Simulation summary

revPBE+D3 predicts that YFe3 in R-3m has a net moment of 1.30 μB/atom. In the lab, it shows a saturation moment per atom of 1.33 μB (2 K, SQUID magnetometry).
r2SCAN+U gives BaEr2CuO5 in Pnma (remark: 4f moments left out) a spin moment of Cu of 0.65 μB.
r2SCAN gives K2O2 in Cmce a cohesive energy of 3.03 eV per atom.
BEEF-vdW, with its ensemble's spread gives Y5Si3 in P63/mcm an energy of formation of -0.72 eV/atom.
r2SCAN gives 6H-Ba3ZnSb2O9 (remark: of the electrons alone, at long wavelengths) a refractive index of 1.99 and a birefringence of 0.0321.
r2SCAN+D3 gives columbite CoNb2O6 a lattice constant a of 14.093 Å, a lattice constant b of 5.712 Å and a lattice constant c of 5.026 Å. In experiments on it, a = 14.134, b = 5.702, c = 5.038 Å (orthorhombic columbite, 2.5 K, Pbcn setting, diffraction, on the paper's own axes).
AM05 predicts that layered monoclinic GeS2 (remark: it relaxed far from the starting structure) has a lattice constant a of 6.803 Å, a lattice constant b of 16.420 Å, a lattice constant c of 17.632 Å and a cell angle β of 91.69 degrees. When it is measured, a = 6.695, b = 16.037, c = 11.423 Å (monoclinic layered, single crystal, 300 K, single-crystal X-ray diffraction, on the paper's own axes).
rVV10 gives cubic CaTiO3 in Pm-3m a volume of 11.8 Å³/atom. When CaTiO3 (Pnma) is measured, the volume is 11.18 Å³/atom (diffraction).
RPBE predicts that K2NiF4-type Ba2ZrS4 has a lattice constant a of 5.047 Å and a lattice constant c of 15.980 Å. Measurements on it find a = 4.854, c = 15.911 Å (single crystal, 100 K, single-crystal X-ray diffraction).
RPBE gives URu2Si2 in I4/mmm (remark: the same as without the splitting, since it is a metal in RPBE) a highest phonon at Γ with LO-TO splitting of 426 cm⁻¹.
HSE06 predicts that defect chalcopyrite ZnGa2Se4 has a calculated least direct gap of 2.46 eV. As measured, it has a band gap of 2.2 eV (defect chalcopyrite, 298 K, approximate).
HSE06 predicts that antifluorite Rb2O has a calculated least direct gap of 3.30 eV.
PBE0 predicts that trigonal Cs3Sb2Cl9 in P321 (after r2SCAN+rVV10 structural relaxation) has a calculated band gap of 3.56 eV. Measurements on it find a band gap of 2.96 eV (powder, diffuse reflectance).
r2SCANh predicts that xenotime-type ScPO4 has a calculated least direct gap of 6.55 eV.
r2SCAN+rVV10 with independent particles and HSE06's gap predicts that rock-salt SrSe in Fm-3m (on the r2SCAN+rVV10 structure) has an electronic permittivity of 4.70. Experimentally, SrSe (Fm-3m) has an electronic permittivity of 4.33 (rock salt (B1)).
r2SCANh gives BiMg2VO6 in Pnma a calculated least direct gap of 4.54 eV.
AM05 predicts that PbFeO(BO3) in Pnma has a spin moment of Fe of 3.40 μB.
BLYP gives CsGdHgSe3 in Cmcm an energy of formation of -1.23 eV/atom.
LAK gives Ti3GeC2 in P63/mmc a volume of 12.5 Å³/atom.
RPBE gives AlB2-type ScB2 in P6/mmm a bulk modulus of 182 GPa. When it is measured, the bulk modulus is 196 GPa (powder, high-pressure X-ray diffraction).
revPBE predicts that zincospiroffite (Zn2Te3O8) (remark: it relaxed far from the starting structure) has a lattice constant a of 14.469 Å, a lattice constant b of 5.208 Å, a lattice constant c of 12.804 Å and a cell angle β of 100.85 degrees. When it is measured, a = 12.681, b = 5.2, c = 11.786 Å (single crystal, single-crystal X-ray diffraction, on the paper's own axes).
LDA predicts that NaCl-type BaSe (remark: of the electrons alone, at long wavelengths) has a refractive index of 2.37 and a birefringence of 0.000. Measurements on BaSe (Fm-3m) find a refractive index of 2.268 (cubic, at 589 nm, 298 K).
PBE gives Bi7O5F11 in C2 an energy of formation of -2.03 eV/atom.
revTPSS predicts that perovskite LaRhO3 has a volume of 12.5 Å³/atom. Experiment gives it a volume of 12.43 Å³/atom (294 K, diffraction).
B3LYP predicts that γ-InSe (remark: it relaxed far from the starting structure) has a calculated least direct gap of 2.16 eV. In experiments on it, the smallest direct gap is 1.35 eV (rhombohedral).
r2SCAN+rVV10, corrected for spin-orbit coupling gives ferroelectric Sn2P2S6 an energy of formation of -0.42 eV/atom.
MS2 predicts that Pd2In3 in P-3m1 has a volume of 19.7 Å³/atom.
r2SCAN-L predicts that B2 HfRu has a volume of 17.0 Å³/atom. As measured, it has a volume of 16.77 Å³/atom (diffraction).
r2SCAN+D4 gives CaV2O6 in C2/m a static permittivity of 11.2. When it is measured, the static permittivity is 10.2 (ceramic, microwave frequency).
evGW0 predicts that Cs2In2(Te4O10)(TeO3)2 in P-1 (structure from r2SCAN relaxation) has a calculated band gap of 5.48 eV.
r2SCAN+rVV10 predicts that A15 Cr3Ga in Pm-3n (remark: in its own antiferromagnetic order) has a net moment of 0.00 μB/atom.
r2SCAN predicts that hardystonite (Ca2ZnSi2O7) has a cohesive energy of 5.90 eV per atom.